Al₃P₂As (#156), (0001)-plane biaxial strain: +0.75% | ωB97X | calculated smallest direct gap 7.679 eV
MgCdGe2P4 (I-4) | r2SCAN+rVV10 | calculated smallest direct gap 1.734 eV
GaNbF₆ (#149), +1.6% equibiaxial strain in (0001), other strain components zero | DFT-HSE06 | calculated smallest direct gap 4.432 eV
Sc3AlN4 (R-3m) | HSE03 | calculated smallest direct gap 2.431 eV
CsKH2S2 (Pm), +2% biaxial strain in the (100) plane, other dimensions held | HISS | calculated smallest direct gap 4.503 eV
Al2AsSb (R3m) | DFT-HSE06 | calculated smallest direct gap 1.147 eV
caesium tellurate (#121) | DFT-HSE06 | calculated smallest direct gap 4.896 eV
LuAt₃ (#63), in the LaAt₃ lattice | HSE06+D3(BJ) | calculated smallest direct gap 2.165 eV
GeBi₂Te₄ (#166), under 1.5 GPa | DFT (LDA) | calculated smallest direct gap 0.310 eV [expt.: GeBi2Te4 (R-3m) at ambient pressure: band gap = 0.2 eV]
Ti₃HfO₈ (#21) | ωB97X | calculated smallest direct gap 8.786 eV
hexagonal mercury oxide, (112̄0)-plane biaxial strain: +1.5% | rVV10 | calculated smallest direct gap 1.061 eV
LiSeAsS (#6) | DFT-HSE06 | calculated smallest direct gap 0.497 eV | hole effective mass (harmonic mean over directions) 0.293 m₀ | Hill-averaged shear modulus GH 20.92 GPa | Hill Young's modulus EH 51.14 GPa | VRH Poisson's ratio 0.223 | polycrystalline longitudinal sound velocity 3.896 km/s
SnTiZrS₆ (#156), in the ZrTiSnSe₆ lattice | HLE17 | calculated smallest direct gap 0.697 eV
BiAlGaSb (#9), +1.5% shear, axes [001] and [010] | HISS | calculated smallest direct gap 0.862 eV | E_strained − E_unstrained 0.772 meV/atom | τ 0.550 GPa
tetragonal silicon(IV) sulfide, (001)-plane biaxial strain: +1.6% | evGW0@r2SCAN | calculated smallest direct gap 5.027 eV
Ba2AgAuSb2 (Pc), +0.5% uniaxial strain along [100] | HISS | calculated smallest direct gap 0.651 eV | E_strained − E_unstrained 0.138 meV/atom | uniaxial stress (tension positive) 0.278 GPa
ScCuSe₂ (#122) | PBEsol+U | calculated smallest direct gap 1.718 eV
Cd₃Pb₂S₃Te₂ (#160) | revM06 | calculated smallest direct gap 2.017 eV
InAuTi (#216), in the HfAuIn lattice | TPSSh | calculated smallest direct gap 1.018 eV
Mg2HfTiO6 (R3), +0.75% uniaxial strain along [0001] | HISS | calculated smallest direct gap 6.332 eV
Lu3TaO7 (C2221) | DFT-HSE06 | calculated smallest direct gap 5.145 eV
K₄H₂ClBr (#10), under 6 GPa | MN15 | calculated smallest direct gap 6.518 eV
yttrium(III) oxide (#60), under 5 GPa | DD-r2SCANH | calculated smallest direct gap 7.167 eV [expt.: Y2O3 (cubic, Ia-3) at ambient pressure: band gap = 5.6 eV]
LiLaSTe (#166) | WC | calculated smallest direct gap 2.355 eV